Calculated properties

Calculations on CoNiIn₁₂ (space group I4/mmm, No. 139) with BEEF-vdW (remark: doubtful: it includes the strain energy of another functional's geometry) yield a ΔHf of 0.07 eV/atom.
Calculations on FeNi₄ (space group I4/m, No. 87) with AM05 yield a magnetic moment of 1.02 μ_B/atom. Measurements on Fe0.2Ni0.8 (alloy, Fm-3m) find a saturation moment per atom of 1.06 μB (magnetization below 5 K).
With HSE06, we obtain for LaOs₂Cu₂C (space group P4/mmm, No. 123) a calculated VBM–CBM gap of 0.00 eV.
With PBEsol, we obtain for monoclinic CsSnCl₃ a cell parameter a of 5.642 Å, a lattice parameter b of 7.759 Å, a cell parameter along the c axis of 16.02 Å, a theoretical density of 3.546 g cm⁻³, an avg. NN distance rNN of 2.725 Å and a conventional-cell β of 107.1 deg. In experiments on CsSnCl3 (P21/c), a = 5.729, c = 16.918 Å (monoclinic, 300 K, powder XRD, on the paper's own axes) and the density is 3.46 g/cm³ (monoclinic, single crystal, X-ray density).
With PET-OMat-S (machine-learned potential), we obtain for Hf4CoBi2 (space group I4/mcm) an elastic modulus C44 of 37.59 GPa, a Poisson's ratio from the Hill-averaged bulk and shear moduli of 0.290, an aggregate compressional wave velocity VP of 3.217 km s⁻¹, a polycrystalline transverse sound velocity of 1.750 km s⁻¹ and a Debye temperature (elastic) of 205.0 K.
With r2SCAN, we obtain for an iodine dopant on a sulfur site (site 2 of 2) in GdPS (space group Pnma, No. 62) (sublattice concentration 1/16) (remark: doubtful) a net spin magnetization integrated over the cell of 112.1 μB and a largest single-site spin moment (m_max) of 7.037 μB.
Calculations on a (001) film of Pd₂Al (thickness ≈ 15 Å) with LDA (VWN) (remark: doubtful) yield an average DOS within approximately ±0.2 eV of the Fermi level of 0.355 states/eV per atom.
Calculations on the GeSi₃ (110) surface (space group I-42d, No. 122) (H-terminated 11.6 Å slab) with TASK yield an electron affinity (EA) of 3.15 eV.